B1 LaTe by r2SCAN => atomic volume 34.2 Å³ per atom; vs observed: volume 32.91 Å³/atom (diffraction)
BiBr$_{3}$ (space group R$\bar{3}$) by rVV10 => atomic volume 35.3 Å³ per atom; vs observed: BiBr3 (C2/m): volume 36.37 Å³/atom (diffraction)
Al$_{12}$Cu$_{3}$Nb$_{8}$Ni (space group R$\bar{3}$m) by PET-OMat-S (machine-learned potential) => atomic volume 15.3 Å³ per atom
CoIr$_{3}$Nb$_{4}$ (space group Pm) by r2SCAN => atomic volume 15.8 Å³ per atom
MgPd$_{4}$Sn$_{2}$ (space group R$\bar{3}$m) by PET-OMAD-S (machine-learned potential) => atomic volume 17.6 Å³ per atom
Mg4Pt3 (space group R-3m) by r2SCAN => atomic volume 17.4 Å³ per atom
Fe2CuAl3 (space group P4/mmm) by PBEsol => atomic volume 11.9 Å³ per atom
GaLa$_{3}$MnS$_{7}$ (space group P6$_{3}$) by MACE-MPA-0 (machine-learned potential) (remark: not the ground state) => atomic volume 23.3 Å³ per atom; vs observed: volume 22.68 Å³/atom (diffraction)
Y2Sc4Sn3O2 (space group I4/mmm) by PBEsol => atomic volume 20.5 Å³ per atom
BaGa$_{5}$Zn$_{2}$ (space group Immm) by PET-MAD-S 1.6 (machine-learned potential) => atomic volume 20.3 Å³ per atom
Ba$_{3}$MoO$_{6}$ (space group R$\bar{3}$) by r2SCAN => atomic volume 18.4 Å³ per atom
Zr2TiO6 (space group P42/mnm) by r2SCAN+D3(BJ)-ATM => atomic volume 11.9 Å³ per atom
C$_{2}$N$_{2}$TaZr$_{3}$ (space group R$\bar{3}$m) by PET-OMAD-S (machine-learned potential) => atomic volume 11.8 Å³ per atom
V6CrMo3Al2 (space group I4mm) by PBEsol => atomic volume 13.7 Å³ per atom
Cr$_{2}$Mo$_{3}$N$_{4}$Nb$_{2}$W (space group I4mm) by r2SCAN (remark: doubtful) => atomic volume 12.0 Å³ per atom
Ir$_{4}$NbTa (space group P1) by PET-OMat-S (machine-learned potential) => atomic volume 15.6 Å³ per atom